DFT results

Formula; Space group; Case; measured; Method; Remark; Result
calcium copper oxide (CaCu2O2); No. 141; -; -; r²SCAN+rVV10; -; "shear modulus 33 GPa; Young's modulus 89 GPa"
niobium boride (Nb3B4); No. 71; -; -; r2SCAN; -; "width of the hyperbolic range of photon energy 0.00 eV; chroma C* 1; lightness L* 76; least plasma energy over polarisations 5.46 eV; ratio of the second-greatest to the greatest of the three principal plasma energies 0.90; transmittance of daylight through a film 10 nm thick 24 %"
mercury cadmium telluride (Hg3CdTe4); No. 215; temperature: 300; -; Boltzmann equation in PBEsol; without scattering by electrons; "mean lattice thermal conductivity at 300 K by the Boltzmann equation in PBEsol 1.28 W/(m K); lattice thermal conductivity in its worst direction at 300 K by the Boltzmann equation in PBEsol 1.28 W/(m K); ratio of the best direction's lattice thermal conductivity to the worst's at 300 K by the Boltzmann equation in PBEsol 1.00"
YMg4Pd intermetallic; No. 51; (001) surface plane; -; r2SCAN; -; surface energy 1.09 J/m²
Ti3Sn intermetallic; No. 221; -; -; r²SCAN+rVV10, for the best-conducting or the mean polarisation; above a zero of ε1 at 0.57 eV that is too damped to count; energy of the lowest plasmon for the best-conducting or the mean polarisation 16.82 eV
Gd2RhIr intermetallic; No. 225; -; -; r2SCAN; -; bulk modulus 120 GPa
Ca3Ga2Sn2 intermetallic; No. 71; -; -; r2SCAN; -; computed band gap 0.00 eV
RhBO3; No. 167; -; -; r2SCAN; -; "density 5.96 g/cm³; energy above competing phases -39 meV/atom; cohesive energy 5.79 eV/atom"
Zn2SnSiSb4; No. 82; -; -; HSE06; -; computed band gap 0.85 eV
gold molybdenum oxide (Au4Mo5O17); No. 2; -; -; HSE06; -; volume 23.4 Å³ per atom
CaFe2O4-type BaGd2O4; -; -; -; Meep, on r²SCAN with the gap of HSE06; -; "wire-grid extinction ratio at 365 nm 0.0 dB; wire-grid transmittance at 365 nm 96 %"
TiTa2Nb2 intermetallic; No. 166; -; -; r2SCAN; -; "mean ε2 of the transitions between bands from 800 to 2500 nm 49.0; mean absorption of a small sphere in water from 700 to 1350 nm 3.5 μm² per μm³; mean absorption of a small sphere in water from 400 to 700 nm 16.6 μm² per μm³"
strontium magnesium uranium nitride (SrMg2UN4); No. 42; -; -; r2SCAN; -; volume 13.7 Å³ per atom
zirconium niobium oxide (ZrNbO4); No. 12; -; -; r2SCAN; -; bulk modulus 182 GPa
GeTe2; No. 14; -; -; r²SCAN+rVV10; -; volume 33.2 Å³ per atom
Sc3N2S(20-21) slab; No. 194; -; -; r²SCAN+rVV10; -; surface energy 1.84 J/m²
Zn2Si2As3P; No. 5; -; -; r²SCAN+rVV10; -; net moment 0.00 μB per atom
YPdAg intermetallic; No. 62; start: r²SCAN; -; G0W0@r²SCAN; -; "lifetime of electrons at 2 eV by G0W0 5.6 fs; inelastic mean free path of electrons at 2 eV by G0W0 1.4 nm; lifetime of holes at 2 eV by G0W0 9.1 fs; inelastic mean free path of holes at 2 eV by G0W0 2.3 nm; inelastic mean free path of electrons at 5 eV by G0W0 0.4 nm"
DyTiSbO6; No. 149; -; -; r2SCAN; -; bulk modulus 166 GPa
palladium boride (Pd3B); No. 62; -; -; linear response in r²SCAN; -; electron-phonon coupling λ in r2SCAN 0.28
bismuth scandium telluride (BiSc4Te3); No. 139; -; -; r²SCAN+rVV10; -; bulk modulus 69 GPa
LaHg2 intermetallic; No. 191; -; -; r2SCAN; -; "largest atomic moment 0.12 μB; magnetisation 0.03 T; size of the spin polarisation at Fermi level 24 %; lead of parallel spins over the best other order 8 meV per magnetic atom"
titanium tantalum boride (Ti3Ta2B6); No. 65; -; -; Ziman's formula (on r²SCAN's electron-phonon coupling, with PBEsol's spin-orbit correction); -; rise of the phonon-limited resistivity with temperature at 300 K in r2SCAN, with any correction for spin-orbit coupling 0.487 % per K
beta-GeS2; No. 14; -; volume 25.78 Å³/atom (diffraction); r²SCAN+rVV10; -; volume 25.8 Å³ per atom